Simulation summary

formula	symmetry	system	experiment	method	remark	result
Sn2SSe	Pmc21	sheet, 2 layers	-	rev-vdW-DF2	doubtful	EA 3.72 eV
TaNbC	P3m1, trigonal	neutral Ta_i defect, supercell size: 27 atoms, reference: pure elements	-	r2SCAN	-	defect formation energy 8.07 eV
ε-Ti2N	P42/mnm	-	volume 12.37 Å³/atom (diffraction)	PET-OMAD-S (machine-learned potential)	-	volume per atom 12.0 A^3/atom
Ga3SeS2	C2/m, monoclinic	-	-	RPBE+D4	-	volume per atom 21.4 A^3/atom
ordered Co2Hf0.5Zr0.5SiGe	Amm2, orthorhombic	-	-	WC	-	volume per atom 13.7 A^3/atom
(010)-oriented PbSnTe2 surface	C2/m, monoclinic	thickness t = 11.5 Å	-	PBE	-	surface energy γ 0.32 J/m2
(010)-oriented WSiGe surface	Pmmn, orthorhombic	thickness t = 12.0 Å	-	PBEsol	-	mean nearest-neighbor separation 2.600 Å; distance between the top and bottom atomic planes of the slab 10.94 Å; min. internuclear distance 2.501 Å
ordered Cd0.5Zn0.5S0.5Se0.5	R3m, rhombohedral	Ga_Zn defect, 1/7 substitution	-	PBE	-	lattice constant a 4.123 Å; cell length c 20.40 Å; ⟨dNN⟩ (dopant site, 4-fold coordination) 2.554 Å; per-atom volume change ΔV/V0 1.576 %
Sc3Ta3AlGaN2	Amm2, orthorhombic	-	-	RPBE	doubtful: it includes the strain energy of another functional's geometry	energy of mixing ΔE_mix (reference states: Sc3Ta3Al2N2 and Sc3Ta3Ga2N2, both in space group Amm2) 18.94 meV/atom
ceria (ceric oxide)	-	-	a = 5.411 Å (cerianite), density 7.26 g/cm³	PBEsol	-	lattice constant a 5.398 Å; mass density 7.269 g/cc; mean nearest-neighbor separation 2.337 Å; mean interatomic distance between cerium and its 8 nearest neighbouring atoms 2.337 Å
Rh2CoNiTiAl3	Amm2, orthorhombic	-	-	PET-OMat-S (machine-learned potential)	-	bulk modulus K 170 GPa
ordered GeS0.25Te0.5Se0.25	Pm, monoclinic	-	-	LDA	-	heat of formation -0.14 eV atom⁻¹
MnCoSi	Pnma	(100) surface, 8.4 Å film	-	PBEsol	-	surface energy γ 2.58 J/m2
CoC2N2S2	C2/m, monoclinic	freestanding sheet, 2-layer slab	-	rev-vdW-DF2	-	magnetic moment per atom 0.14 μB/atom
Ba2ZrSnO6	P4/mmm, tetragonal	neutral V_Ba defect, 30 atoms per supercell	undoped BaZr0.5Sn0.5O3 (alloy, Pm-3m): band gap 4.2 eV (UV-vis diffuse reflectance at room temperature)	PBE0	doubtful: the k-mesh, or the interpolation on it, may be too coarse	calculated largest eigenvalue gap in the neighborhood of the Fermi level 4.658 eV; total magnetization of the cell 0.500 μ_B; largest on-site spin moment 0.059 μ_B
SiGeO4	P21	(100) surface, 13.0 Å film	-	r2SCAN	-	EA 5.16 eV
copper zinc tin sulphide	I-4, tetragonal	Nb_Sn defect, 1/4 substitution	-	PBEsol	doubtful: the moment doesn't fit the electron count, so bands are partly filled on this k-mesh	total magnetization of the cell 0.856 μ_B; largest on-site spin moment 0.676 μ_B
YSc3AlGaN6	C2	-	-	MACE-MPA-0 (machine-learned potential)	-	volume per atom 11.4 A^3/atom
In4GaAlP6	Pm, monoclinic	-	-	PET-OMat-S (machine-learned potential)	-	heat of formation -0.31 eV atom⁻¹
Ta2O5	Pmmn	-	Ta2O5 (Pmmm): volume 12.73 Å³/atom (diffraction)	PBEsol	-	volume per atom 13.8 A^3/atom
(110)-oriented copper diphosphide surface	P21/c, monoclinic	thickness t = 10.6 Å	-	r2SCAN	-	mean nearest-neighbor separation 2.224 Å; distance between the top and bottom atomic planes of the slab 9.748 Å; min. internuclear distance 2.195 Å
Ru2CuAl6	C2/m, monoclinic	-	-	WC	doubtful: it includes the strain energy of another functional's geometry	heat of formation -0.47 eV atom⁻¹
(11-20)-oriented ordered Hf0.5Zr0.5C surface	R-3m, rhombohedral	thickness t = 4.9 Å	-	PBEsol	-	average DOS within approximately ±0.2 eV of the Fermi level 0.479 states/eV per atom
SbAs3	R-3m, rhombohedral	-	-	PBE	-	ΔE_mix vs. R-3m Sb and R-3m As 9.859 meV/atom
Nb2GeS	Imm2, orthorhombic	-	-	PET-OMat-S (machine-learned potential)	-	Hill shear modulus 78.28 GPa; Young's modulus E in the Hill approximation 202.2 GPa; Poisson's ratio (Voigt–Reuss–Hill average) 0.292; longitudinal sound velocity vl (polycrystalline) 6.103 km s⁻¹; transverse acoustic velocity vT in polycrystalline form 3.309 km s⁻¹; θD from the mean sound velocity 428.6 K
ordered In0.2Ga0.8As	R3m, rhombohedral	-	-	r2SCAN	doubtful: it includes the strain energy of another functional's geometry	heat of formation -0.42 eV atom⁻¹
LiMg2Pt	R-3m, rhombohedral	neutral Mg_Li defect, 32-atom simulation cell, +2% equibiaxial strain parallel to (111)	-	PBE	-	average DOS within approximately ±0.4 eV of the Fermi level 0.359 states/eV per atom
ordered ZrSSe0.5Te0.5	Pm, monoclinic	-	-	PBE+D3(BJ)	-	bulk modulus K 33 GPa
IrWO5	Amm2, orthorhombic	Ta_W defect, 1/4 substitution	-	PBE	-	lattice constant a 3.790 Å; b-axis length 3.949 Å; cell length c 12.53 Å; ⟨dNN⟩ (dopant site, 6-fold coordination) 1.992 Å; per-atom volume change ΔV/V0 0.679 %
(100)-oriented ordered PtGe0.5Si0.5 surface	Pmn21, orthorhombic	thickness t = 5.5 Å	-	optB88-vdW	doubtful: it includes the strain energy of another functional's geometry	surface energy γ 1.40 J/m2
ScIn3Te4	-	thin film exposing the (100) face, thickness: approx. 8 Å	-	PW91	-	ionisation energy 5.05 eV
ordered Sn0.125Si0.375Ge0.5	Pmm2, orthorhombic	-	-	TPSS	-	calculated largest eigenvalue gap in the neighborhood of the Fermi level 0.266 eV; calculated ε(lowest unoccupied) − ε(highest occupied) 0.266 eV